Calculated properties

| crystal | space group | system | functional | remark | result | experimental value |
|---|---|---|---|---|---|---|
| ThRu2B2 (thorium ruthenium boride) | Fddd, orthorhombic | - | the RPA on the volume (on r2SCAN's orbitals) | - | RPA atomic volume 14.83 Å^3/atom | - |
| stannite BeCu2S4Sn | - | - | r2SCAN+rVV10 | - | calculated Eg 0.35 eV | - |
| CoO2 (cobalt oxide) | C2/m, monoclinic | - | r2SCAN+U+rVV10 | - | calculated density 4.88 g/cc; formation energy with respect to competing phases 173 meV per atom | - |
| intermetallic FeCo4Ni7 | P-1, triclinic | - | PBEsol+DMFT at 600 K with a fixed double counting | - | percentage of magnetic-ion-derived states at the poorer edge of the DMFT gap Eg, reported as 0 if Eg is zero or set by a wide band 0.00 % | - |
| Cu3VO6 | Cmc21 | - | r2SCAN+DMFT at 600 K | - | percentage of magnetic-ion-derived states at the poorer edge of the DMFT gap Eg, reported as 0 if Eg is zero or set by a wide band 8 % | - |
| Ca4IrO6 (calcium iridium oxide) | R-3c, rhombohedral | - | r²SCAN | - | V/N 12.7 Å^3/atom | volume 12.59 Å³/atom (293 K, diffraction) |
| CdBe2Se3 (cadmium beryllium selenide) | Cmc2_1, orthorhombic | - | r2SCAN+rVV10 | - | E_f -0.85 eV atom⁻¹ | - |
| LiH3As2O7 | P-1 | - | HSE | - | calculated lowest direct bandgap 5.72 eV | - |
| intermetallic Fe6CoAl | P4/mmm, tetragonal | - | r²SCAN | - | V/N 11.8 Å^3/atom | - |
| BaMg2O3 (barium magnesium oxide) | Immm, orthorhombic | (011) surface | r²SCAN | - | γ_surf 1.02 J m-2 | - |
| paraelectric Al2BaO4 | - | - | HSE | - | calculated lowest direct bandgap 5.81 eV | Al2BaO4 (P63): band gap 5.8 eV (approximate) |
| intermetallic NbRu2 | P6_3/mmc, hexagonal | - | r²SCAN | - | V/N 15.0 Å^3/atom | - |
| Cu4STe3 (211) | Pmn2_1, orthorhombic | - | r2SCAN+rVV10 | - | γ_surf 0.47 J m-2 | - |
| V9O17 (vanadium oxide) | P-1, triclinic | - | the RPA on the spins' coupling (on r2SCAN+U's orbitals) | too small to rank the orders | RPA ferromagnetic stabilization energy 1 meV per magnetic atom | - |
| Lu3Ni6Si2 (lutetium nickel silicide) | Im-3m, cubic | - | r²SCAN | - | E_f -0.69 eV atom⁻¹ | - |
| CaF6Te | Fm-3m, cubic | - | HSE | - | calculated lowest direct bandgap 5.75 eV | - |
| AlGeLiS4 | I-4, tetragonal | - | diffusion Monte Carlo on cohesion (with LDA's fixed nodes) | - | diffusion Monte Carlo cohesive energy 4.00 eV atom⁻¹ | - |
| K2Na4Be2O5 (potassium sodium beryllium oxide) | P4_2/mnm, tetragonal | - | r²SCAN | - | calculated density 2.55 g/cc; formation energy with respect to competing phases -37 meV per atom; atomisation energy per atom 4.07 eV atom⁻¹ | - |
| intermetallic La4AuIn12 | Im-3m, cubic | - | r²SCAN | - | calculated density 7.88 g/cc; formation energy with respect to competing phases 4 meV per atom; atomisation energy per atom 3.41 eV atom⁻¹; electronic DOS g(EF) 0.44 per eV per atom | - |
| Cu3MoSe4 (copper molybdenum selenide) | P-43m, cubic | - | r²SCAN | - | calculated density 5.58 g/cc; formation energy with respect to competing phases 47 meV per atom; atomisation energy per atom 3.78 eV atom⁻¹; electronic DOS g(EF) 0.51 per eV per atom | - |
| KClO2 | Cmcm | - | r²SCAN | - | calculated density 2.48 g/cc; formation energy with respect to competing phases 362 meV per atom; atomisation energy per atom 2.73 eV atom⁻¹ | - |
| intermetallic Na2AuBi2 | C2/m, monoclinic | - | HSEsol | - | E_f -0.28 eV atom⁻¹ | - |
| Ge3LiSbTe5 | R3m, rhombohedral | - | HSE06, with r2SCAN's spin-orbit correction | - | calculated band gap Eg in the photovoltaic cell 0.47 eV | - |
| intermetallic HfCuSn | P6_3mc, hexagonal | - | r²SCAN | - | calculated density 10.91 g/cc; formation energy with respect to competing phases -13 meV per atom; atomisation energy per atom 4.81 eV atom⁻¹; electronic DOS g(EF) 0.33 per eV per atom | - |
| intermetallic Zr2Zn (100) | I4/mmm, tetragonal | - | r²SCAN | - | electron work function 3.58 eV | - |
| Sr2Ni3Si2 | Pmma | - | r²SCAN | - | E_f -0.46 eV atom⁻¹ | - |
| 2H-MoSe2 | - | - | r2SCAN+rVV10 | - | calculated density 6.72 g/cc; formation energy with respect to competing phases 6 meV per atom; atomisation energy per atom 4.55 eV atom⁻¹ | density 6.98 g/cm³ (2H), cohesive energy 4.55 eV per atom (heats of formation) |
| monoclinic Cu2GeS3 (13-1) | Cc, monoclinic | - | r2SCAN+rVV10 | may be polar | γ_surf 0.62 J m-2 | - |
| intermetallic Fe3Ir8 | C2/m, monoclinic | - | r²SCAN | - | calculated density 18.77 g/cc; formation energy with respect to competing phases 27 meV per atom; atomisation energy per atom 6.55 eV atom⁻¹; electronic DOS g(EF) 0.68 per eV per atom | - |
| HfTe (hafnium telluride) | P4/nmm, tetragonal | - | optB86b-vdW | - | density of hafnium d states at EF 1 per eV per Hf atom | - |
| CuVF6 | P-1 | - | r2SCAN+U | - | E_f -2.59 eV atom⁻¹ | - |
| Ag2HgGeSe4 | P1 | - | r2SCAN+rVV10 | - | E_f -0.23 eV atom⁻¹ | - |